{"compound": "Na2CdGe2S6", "space_group": "Cc", "method": "RPBE", "remark": "it relaxed far from the starting structure", "E_f [eV per atom]": -0.67}
{"compound": "sillenite-type Bi12GeO20", "method": "MS2", "E_f [eV per atom]": -1.27}
{"compound": "LaPdBi", "space_group": "F-43m", "method": "vdW-DF3-opt2", "E_f [eV per atom]": -0.98}
{"compound": "CaTe2O5", "space_group": "P2_1/c", "method": "HSEsol", "E_f [eV per atom]": -1.69}
{"compound": "famatinite-type Cu3SbSe4", "expt.": "formation enthalpy = -178.6 kJ/mol (298 K, EMF)", "method": "HSE06+D3", "E_f [eV per atom]": -0.22}
{"compound": "FeB-type YNi", "space_group": "Pnma", "method": "rVV10", "E_f [eV per atom]": -0.46}
{"compound": "α-BeSO4", "expt.": "formation enthalpy = -288.05 kcal/mol (α, 298 K)", "method": "optB88-vdW", "E_f [eV per atom]": -1.95}
{"compound": "Tl2Te3", "space_group": "Cc", "expt.": "Tl2Te3 (C2/c): formation enthalpy = -90.2 kJ/mol, or -0.187 eV per atom (at 298 K, by electromotive force measurements)", "method": "optB88-vdW", "E_f [eV per atom]": -0.16}
{"compound": "CsCl-type HoRh", "expt.": "formation enthalpy = -174 kJ/mol (298 K, high temperature calorimetry)", "method": "r²SCAN+D4", "E_f [eV per atom]": -0.96}
{"compound": "YSi2", "space_group": "P6/mmm", "method": "MS2", "E_f [eV per atom]": -0.43}
{"compound": "MgO", "space_group": "Fm-3m", "expt.": "formation enthalpy = -601.7 kJ/mol (298.15 K, coarse-grained)", "method": "BEEF-vdW", "E_f [eV per atom]": -2.75}
{"compound": "Ba2EuSbO6", "space_group": "Fm-3m", "method": "PBEsol", "E_f [eV per atom]": -2.58}